Simulation summary

According to r²SCAN, the Cr-Ru-Ir compound CrRu2Ir (space group Cmcm) has a volume of 13.6 Å³/atom. According to HSE, Mn2Bi2O3Se2 (space group I4/mmm) has a volume of 17.2 Å³/atom. According to r²SCAN, the Fe-Ta-Al compound Fe2TaAl (space group Cm) has a volume of 13.7 Å³/atom. According to r2SCAN+rVV10, NiAs-type MnO (space group P63/mmc) has a volume of 10.7 Å³/atom. As measured, MnO (Fm-3m) has a volume of 11.02 Å³/atom (diffraction). According to r2SCAN+rVV10, MgAgAs-type PtLuSb has a volume of 22.5 Å³/atom. At the r²SCAN level, the strontium gallium oxide SrGaO (space group P4/nmm) shows a volume of 18.2 Å³/atom. According to r²SCAN, the molybdenum nitride Mo5N4 (space group P-31m) has a volume of 11.3 Å³/atom. At the r2SCAN+rVV10 level, the titanium tungsten oxide Ti2WO7 (space group P2/c) shows a volume of 10.9 Å³/atom.